formula & symmetry & system & method & remark & result & expt. \\
\hline
MoSi2-type AlCr$_2$ & - & point defect Re$_\text{Cr}$, substituted fraction x = 1/18 & hybrid DFT (HSE06) & doubtful: it includes the strain energy of another functional's geometry & energy of substitution -1.36 eV & - \\
CoIr & I4$_1$/amd & - & PBEsol+SOC & - & N(E) within ~0.2 eV of E$_F$ 1.260 states/eV per atom; maximum local spin moment 0.808 μ_B; largest single-atom μ$_{orb}$ (magnitude) 0.046 μ_B & - \\
PtCo$_2$ & Pnma & (1 0 0) surface, 5.1 Å thin film & HSE03 & - & calculated energy gap 0.00 eV & - \\
Ti3Al & Pm-3n & Hg substituting for Al, 1 in 8 & DFT (r2SCAN) & - & lattice parameter a 5.118 Å; average nearest-neighbor distance at the 12-coordinate dopant site 2.883 Å; volume change per atom 0.440 % & - \\
Al$_3$AuNi$_4$ & P4/mmm & point defect Zn$_\text{Al}$ (site 1 of 3), substituted fraction x = 1/12 & DFT (r2SCAN) & - & N(E) within ~0.4 eV of E$_F$ 0.457 states/eV per atom & - \\
RhBiS & P213 & Sb substituting for Bi, 1 in 8 & hybrid DFT (HSE06) & - & calculated largest E$_g$ near the Fermi energy 0.970 eV; calculated gap between the highest occupied and lowest unoccupied levels 0.970 eV & - \\
SiGe & Imm2 & neutral point defect V$_\text{Ge}$ (next to 2 Ge and 2 Si), supercell size: 32 atoms & DFT-PBEsol & - & calculated gap between the highest occupied and lowest unoccupied levels 0.000 eV & - \\
AlZn$_2$AgSe$_4$ & I$\bar{4}$2m & - & hybrid DFT (HSE06) & - & calculated min. direct gap 2.162 eV; harmonic average of the effective mass of holes over crystal directions 0.416 m_0 & - \\
AlGa$_2$N$_3$ & Cc & - & HSEsol & - & calculated largest E$_g$ near the Fermi energy 3.919 eV; calculated gap between the highest occupied and lowest unoccupied levels 3.919 eV & AlGa2N3 (alloy, P63mc): band gap 4.09 eV (film, photoluminescence peak) \\
CrInS$_3$ & - & point defect Cl$_\text{S}$ (next to 1 Cr and 2 In) in a sheet, substituted fraction x = 1/12 & MS0 & - & net spin magnetic moment per cell 13 μ_B; maximum local spin moment 3.590 μ_B & - \\
Pb$_4$SeTe$_2$S & Cmmm & - & DFT (r2SCAN) & - & formation enthalpy -0.54 eV/atom & - \\
AgAu$_2$ & Pnma & - & DFT (r2SCAN) & - & lattice parameter a 5.866 Å; lattice parameter b 4.047 Å; c 8.809 Å & - \\
BaScAuS3 & Cmcm & (110) surface, 3.8 Å film & PET-MAD-S 1.6 (machine-learned potential) & - & E$_{surf}$ 0.61 J/m2 & - \\
ZnIrLa & P$\bar{6}$m2 & (11$\bar{2}$0) surface, 8.6 Å thin film & hybrid DFT (HSE06) & - & N(E) within ~0.2 eV of E$_F$ 0.388 states/eV per atom & - \\
CoVSi & P6$_3$mc & (11$\bar{2}$0) surface, 5.8 Å thin film & optB88-vdW & - & N(E) within ~0.2 eV of E$_F$ 1.352 states/eV per atom & - \\
Ta$_5$S$_8$ & C2/m & freestanding sheet, 1L & r2SCAN+D3(BJ) & - & formation enthalpy -1.23 eV/atom & - \\